Simulation summary

LDA predicts that cubic Rh₂Ba [Fd3̄m, #227] (remark: doubtful) has a magnetic moment of 0.00 μB/atom.

LDA predicts that fcc calcium [Fm3̄m, #225] has a density of states within about 0.2 eV of the Fermi energy of 1.303 states/eV per atom, a ⟨v_F⟩ of 3.400 10⁵ m/s, an unscreened plasma energy averaged over polarisation directions of 3.810 eV and a (ρλ)_avg over directions of 11.70 10⁻¹⁶ Ω m².

PET-MAD-S 1.6 (machine-learned potential) gives C11b Ni₂Ta a V/N of 12.9 Å^3/atom. In the lab, Ni2Ta (I4/mmm) shows a volume of 13.23 Å³/atom (diffraction).

HSE06 gives zinc-blende ZnS ((001) plane strained biaxially by -3%, remaining dimensions unchanged) a theoretical smallest direct gap of 3.746 eV. In experiments on unstrained ZnS (β, F-43m), the band gap is 3.54 eV (300 K).